First-principles data

When Y4SeSTe4 in Imm2 is calculated with HSE06@PBE, the computed largest eigenvalue gap in the neighborhood of the Fermi level is 1.535 eV and the computed energy of the lowest unoccupied state relative to the highest occupied state is 1.535 eV.

When GaAlS3 in R3c is calculated with r2SCAN+D3(BJ)-ATM, the computed largest eigenvalue gap in the neighborhood of the Fermi level is 2.169 eV and the computed energy of the lowest unoccupied state relative to the highest occupied state is 2.169 eV.

When neutral antisite sulfur on the tungsten sublattice (next to 5 S and 1 Se) in a sheet of W2MoS5Se (cell size N_atoms = 27) is calculated with GFN1-xTB (tight binding) (remark: doubtful), the computed largest eigenvalue gap in the neighborhood of the Fermi level is 0.564 eV.

When a substitutional molybdenum impurity at the vanadium site in NbVO5 in Pnma (1 out of 4) is calculated with DFT-PBEsol, the computed largest eigenvalue gap in the neighborhood of the Fermi level is 1.901 eV and the computed energy of the lowest unoccupied state relative to the highest occupied state is 0.000 eV.

We ran DFT (LDA) on Mg substituting for Bi in a sheet of BiSbSeTe2 (1 in 4) and found that its computed largest eigenvalue gap in the neighborhood of the Fermi level is 0.747 eV and its computed energy of the lowest unoccupied state relative to the highest occupied state is 0.000 eV.

We ran TPSS on a neutral vacancy on the antimony sublattice in SnSb2Te4 in R-3m (cell size N_atoms = 28) and found that its computed largest eigenvalue gap in the neighborhood of the Fermi level is 0.434 eV and its computed energy of the lowest unoccupied state relative to the highest occupied state is 0.000 eV.

When a neutral vacancy on the oxygen sublattice (next to 1 Mg and 3 Zn) in MgZn3O4 in Pmm2 (32-atom supercell at -1% (001) epitaxial strain) is calculated with HSE06@PBE, the computed largest eigenvalue gap in the neighborhood of the Fermi level is 3.080 eV and the computed energy of the lowest unoccupied state relative to the highest occupied state is 3.080 eV. In the lab, Mg0.25Zn0.75O (alloy, wurtzite, P63mc) shows a band gap of 3.8 eV (film, 300 K, optical absorption).

When neutral antisite cadmium on the zinc sublattice in Cd3ZnTe4 in Amm2 (cell size N_atoms = 32) is calculated with DFT-PBEsol, the computed largest eigenvalue gap in the neighborhood of the Fermi level is 0.685 eV and the computed energy of the lowest unoccupied state relative to the highest occupied state is 0.685 eV.

When a substitutional chromium impurity at the tin site in ilmenite-type manganese metastannate in R-3 (1 out of 8) is calculated with DFT-PBE, the computed largest eigenvalue gap in the neighborhood of the Fermi level is 0.267 eV and the computed energy of the lowest unoccupied state relative to the highest occupied state is 0.000 eV.

We ran HSE06@PBE on ZnAlInSe4 in I-4 and found that its computed largest eigenvalue gap in the neighborhood of the Fermi level is 2.508 eV and its computed energy of the lowest unoccupied state relative to the highest occupied state is 2.508 eV.

When HfSnSSe3 in P3m1 is calculated with DFT-HSE06, the computed largest eigenvalue gap in the neighborhood of the Fermi level is 0.933 eV and the computed energy of the lowest unoccupied state relative to the highest occupied state is 0.933 eV.

We ran DFT-PBE on CsAlO2 in Fd-3m and found that its computed largest eigenvalue gap in the neighborhood of the Fermi level is 4.276 eV and its computed energy of the lowest unoccupied state relative to the highest occupied state is 4.276 eV.